HgMnRbCsF6 (P42/mmc, tetragonal) by HSEsol -> maximum site-projected spin moment 4.498 μB
BiScN2 (C2/m) by PET-MAD-S 1.6+D3(BJ) (machine-learned potential) -> Hill-averaged shear modulus GH 99.67 GPa, isotropic Young's modulus in the Voigt–Reuss–Hill (VRH) scheme 244.7 GPa
ZrTiBa2O6 (Fm-3m, cubic) by PBE -> theoretical Eg (direct) 2.306 eV
GeSn3Si2N8 (C2, monoclinic) by PBE -> orientationally averaged effective hole mass (harmonic average) 1.472 m_0
MgK2H4 (I4/mmm, tetragonal), +1.2% (001) biaxial strain by PBEsol -> lattice parameter along the a axis 4.039 Å, lattice parameter c 13.34 Å, calculated density 1.626 g/cm3, mean distance to the closest neighbouring atom 2.220 Å, d_min(H–first shell) 1.990 Å, maximum distance from H to its first-shell neighbors 2.020 Å; vs lab value: unstrained MgK2H4 (I4/mmm): a = 4.036, c = 13.592 Å (diffraction)
sinoite (disilicon dinitride oxide), -1% uniaxial deformation along [001] by PET-OMat-S+D3(BJ) (machine-learned potential) -> E_strained − E_unstrained 1.106 meV atom⁻¹, uniaxial stress (+ tensile, − compressive) -2.993 GPa
InTlP2 (R3m, rhombohedral), +1% (11-20) biaxial strain by r2SCAN -> atomic volume 27.0 A^3/atom
Ba2ScNbO6 (P4/mmm) by PBE -> atomic volume 14.3 A^3/atom
V2Ti3MoN6 (Pmm2, orthorhombic) by LDA -> enthalpy of formation -1.87 eV/atom
MgCd2S3 (P3m1, trigonal) by GLLB-SC -> electron band mass 0.22 m_0
NbHfCN (R3m, rhombohedral), under uniaxial strain of +3% in the [1-100] direction, other dimensions fixed by r2SCAN -> mean distance to the closest neighbouring atom 2.251 Å, d_min(N–first shell) 2.278 Å, maximum distance from N to its first-shell neighbors 2.347 Å
TiHf2Ba3O9 (P-3m1, trigonal) by PBE -> orientationally averaged effective hole mass (harmonic average) 1.168 m_0